Calculated properties

WC gives V₂WTi₂C₅ in R3̄m, no. 166 a calculated band gap of 0.00 eV.
TPSS predicts that perovskite rubidium manganese fluoride in Pm3̄m, no. 221 has a mean electron mass of 0.47 electron masses.
LAK predicts that ZrTa₃Nb₄N₈ in P3m1, no. 156 ((0001) plane strained biaxially by -1%) has a density of states within about 0.4 eV of the Fermi level of 0.207 states/eV per atom.
DFT-PBE predicts that Cs₄PtNiH₄ in P4/mmm, no. 123 (remark: doubtful: it includes the strain energy of another functional's geometry) has an energy of formation of -0.12 eV per atom.
PET-OMat-S (machine-learned potential) gives TiNbAl₆ in Cmmm, no. 65 (uniaxial strain ∥ [100]: -1%) a lowest optical phonon at the zone centre (negative if imaginary) of 149.7 cm⁻¹.
PBE+D3(BJ) gives gamma-gallium selenide in R3m, no. 160 a volume of 24.4 Å³ per atom. In experiments on GaSe (P63/mmc), the volume is 24.13 Å³/atom (diffraction).
DFT-r2SCAN predicts that ScGaO₃ in C2/m, no. 12 (lattice parameters set to LuGaO₃ values) has a mean electron mass of 0.43 electron masses.
DFT-PBEsol gives NbWO₅ in Amm2, no. 38 a density of 6.306 g/cm³, a mean distance to the nearest neighbour of 1.911 Å, a lattice constant a of 3.822 Å, a lattice constant b of 3.793 Å, a lattice constant c of 12.96 Å and a mean distance from the Nb site to its 5 nearest neighbours of 1.943 Å.
DFT (LDA) predicts that gaspéite (nickel carbonate) (remark: not the ground state) has a calculated band gap of 0.73 eV.
DFT-PBE gives MgZn₃O₄ in Pmc2₁, no. 26 (Pmc21-type order, 42% pairs of dissimilar atoms) an energy of formation of -1.75 eV per atom.
DFT-PBEsol gives W₇Mo in P4̄m2, no. 115 (uniaxially strained by +2% along [110], zero transverse strain) (remark: doubtful) a density of states within about 0.2 eV of the Fermi level of 0.394 states/eV per atom.
r²SCAN+rVV10 gives GeSiC₂ in P4̄m2, no. 115 a volume of 11.0 Å³ per atom.
DFT-PBEsol gives CrCo2NiB4 in Pm an energy of formation of -0.42 eV per atom.
DFT (LDA) gives wurtzite AlAs in P63mc (+4.5% shear strain between [0001] and [11-20]) a lowest optical phonon at the zone centre (negative if imaginary) of 67.52 cm⁻¹ and a mean electronic relative permittivity of 9.533. In experiments on unstrained AlAs (phase not stated), the electronic permittivity is 8.16 (printed as refractive index squared).
CHGNet 0.3.0 (machine-learned potential) gives SrSnHfZrO₆ in R3m, no. 160 ((0001) biaxial strain, ε_∥ = -1.5%, ε_⊥ = 0) an energy relative to the unstrained cell of 5.551 meV/atom and a mean in-plane stress, positive in tension of -4.122 GPa.
DFT-PBE predicts that HfZrTi2Mo2N6 in Pm has a density of states within about 0.4 eV of the Fermi level of 0.359 states/eV per atom.
DFT-PBE gives NaLiBa₂As₂ in P6̄2m, no. 189 ((101̄0) plane strained biaxially by +1.5%) a hole mass (harmonic mean over directions) of 0.265 m_e, an energy relative to the unstrained cell of 2.218 meV/atom and a mean in-plane stress, positive in tension of 0.827 GPa.
DFT-PBEsol predicts that cubic PbTiO3 in Pm-3m (started as Pm-3m) has an energy relative to the P4mm structure of 17.95 meV/atom.
DFT-r2SCAN gives Sr₃V₂O₈ (strontium orthovanadate) in R3̄m, no. 166 a volume of 14.1 Å³ per atom. Experiment gives Sr3V2O8 (R-3m) a volume of 14.10 Å³/atom (diffraction).
DFT-r2SCAN predicts that rutile HfO2 in P42/mnm (remark: without LO-TO splitting) has a top optical phonon of 813 cm⁻¹. Experiment gives HfO2 (monoclinic, P21/c) a highest zone-centre phonon of 774 cm⁻¹ (highest Raman-active mode, Raman spectroscopy).
DFT-r2SCAN gives MgZnO2 in P3m1 (-3% uniaxial strain along [0001], other dimensions held) a calculated smallest direct gap of 2.340 eV. Experimentally, MgZnO2 (alloy, P63mc) has a band gap of 4.5 eV (film).
DFT-PBE predicts that MgAl₂HfO₆ in Imm2, no. 44 has a density of 5.968 g/cm³, a mean distance to the nearest neighbour of 1.922 Å, a lattice constant a of 5.198 Å, a lattice constant b of 7.572 Å, a lattice constant c of 4.988 Å and a mean distance from the Mg site to its first shell of neighbours of 2.014 Å.
AM05 predicts that BaCaTi2O6 in Amm2 has a calculated band gap of 2.08 eV.
PET-MAD-S 1.6 (machine-learned potential) gives Sn₄Ge₅C in R3m, no. 160 a bulk modulus of 55 GPa.